MACE-MPA-0 (machine-learned potential) predicts that Nb2 Pd3 in Immm (under uniaxial strain of +3% in the [010] direction, other dimensions fixed) (remark: without LO-TO splitting) has a top optical phonon of 170 cm⁻¹.
PET-OMAD-S (machine-learned potential) gives Hg1 S2 Zr1 in R-3m (remark: without LO-TO splitting) a top optical phonon of 339 cm⁻¹.
r2SCAN gives Nb2Ta in C2/m (+0.5% uniaxial strain along [100]) (remark: without LO-TO splitting) a top optical phonon of 191 cm⁻¹.
r²SCAN+D3(BJ) gives S7 Sn3 Te1 Ti1 in P3m1 (remark: without LO-TO splitting) a top optical phonon of 365 cm⁻¹.
r2SCAN predicts that CoPdAs in F-43m (on the lattice of RuPdAs) (remark: doubtful: the cells may be in different spin or electronic states, so their differences needn't come from the stated change; without LO-TO splitting) has a top optical phonon of 214 cm⁻¹.
r2SCAN predicts that Al5 As3 Sb2 in R3m (same cell size and shape as Ga5As3Sb2) (remark: without LO-TO splitting) has a top optical phonon of 383 cm⁻¹.
PBEsol predicts that Al2 As1 Ni3 in R-3m (remark: without LO-TO splitting) has a top optical phonon of 420 cm⁻¹.
HISS gives Cu1 Pt4 in I4/m (remark: without LO-TO splitting) a top optical phonon of 193 cm⁻¹.
HSE06 gives La1 Ni1 P1 in I41md (remark: without LO-TO splitting) a top optical phonon of 319 cm⁻¹.
PBEsol gives Ga2STe2 in Imm2 (at 4 GPa) (remark: without LO-TO splitting) a top optical phonon of 374 cm⁻¹.
PBEsol predicts that Bi1 O1 Se1 in I4/mmm (remark: without LO-TO splitting) has a top optical phonon of 389 cm⁻¹.
PET-MAD-S 1.6 (machine-learned potential) predicts that Ge1 Pt1 Ru3 Si3 in P4mm (remark: without LO-TO splitting) has a top optical phonon of 393 cm⁻¹.
HSE06 predicts that Ag1 Au2 Ru1 in I-4m2 (remark: doubtful: the run may have ended in a false, metastable or unconverged electronic or spin state; without LO-TO splitting) has a top optical phonon of 148 cm⁻¹.
PBEsol predicts that silver aluminium oxide in Pna21 (applied [001]–[010] shear of +1.2%) (remark: without LO-TO splitting) has a top optical phonon of 844 cm⁻¹. Experimentally, unstrained AgAlO2 (3-layer polytype, R-3m) has a highest zone-centre phonon of 711 cm⁻¹ (powder, Raman).
PBEsol gives Al5 As1 Sb4 in Imm2 (at a pressure of 1 GPa) (remark: without LO-TO splitting) a top optical phonon of 345 cm⁻¹.
HISS gives Al1 Mo1 Ni1 Ru1 in F-43m (remark: doubtful; without LO-TO splitting) a top optical phonon of 313 cm⁻¹.
PET-OMAD-S (machine-learned potential) gives Mg3 Se5 Te1 Zn3 in P3m1 (remark: without LO-TO splitting) a top optical phonon of 317 cm⁻¹.
SevenNet-l3i5 (machine-learned potential) predicts that Cd1 Ga1 Ni2 in P4/mmm (remark: without LO-TO splitting) has a top optical phonon of 218 cm⁻¹.
PET-MAD-S 1.6 (machine-learned potential) gives Ba1 Li1 P1 in P-6m2 (remark: without LO-TO splitting) a top optical phonon of 359 cm⁻¹.
PET-OMat-S (machine-learned potential) gives Cd4 S1 Te3 in Amm2 (remark: without LO-TO splitting) a top optical phonon of 226 cm⁻¹.
PBEsol predicts that C1 N3 Ta4 in P2/m (remark: without LO-TO splitting) has a top optical phonon of 755 cm⁻¹.
GFN1-xTB (tight binding) predicts that C1 N4 Si2 in Aea2 (+2.4% strain applied along the [100] axis) (remark: without LO-TO splitting) has a top optical phonon of 2263 cm⁻¹.
PBEsol predicts that La3NiAg2 in P4/mmm (remark: without LO-TO splitting) has a top optical phonon of 114 cm⁻¹.
PET-OMat-S (machine-learned potential) predicts that Ga1 La2 Ni1 O6 in R-3 (remark: without LO-TO splitting) has a top optical phonon of 619 cm⁻¹.